Computed values

Crystal & Symmetry & Case & Method & Volume [Å³/atom] & lab value \\
\hline
MgGa2GeN4 & I-42m & - & r2SCAN+rVV10 & 11.5 & - \\
alpha-CoSn3 & - & without spin polarization & r2SCAN+rVV10 & 20.3 & - \\
LiMn2P5O16 & Pc & - & r2SCAN+U & 12.7 & - \\
Zr5NiSb3 & P63/mcm & - & r²SCAN & 20.7 & - \\
Cr2Rh3 & No. 139 & - & r²SCAN & 13.5 & - \\
Mg3Al2Se6 & No. 166 & - & r²SCAN & 23.1 & - \\
LiCdVF6 & P-31c & - & HSE06 & 12.3 & - \\
Mg2Sn2AsP3 & C2 & - & r2SCAN+rVV10 & 25.4 & - \\
Sr-åkermanite (Sr2MgSi2O7) & P-421m & - & r²SCAN & 13.8 & volume 13.81 Å³/atom (293 K, diffraction) \\
Ni23B6 & Fm-3m & - & r²SCAN & 9.5 & volume 10.74 Å³/atom (diffraction) \\
Na3OCl & Pm-3m & - & r²SCAN & 17.8 & volume 18.18 Å³/atom (diffraction) \\
spinel Y2MgS4 & No. 227 & - & r2SCAN+rVV10 & 24.4 & - \\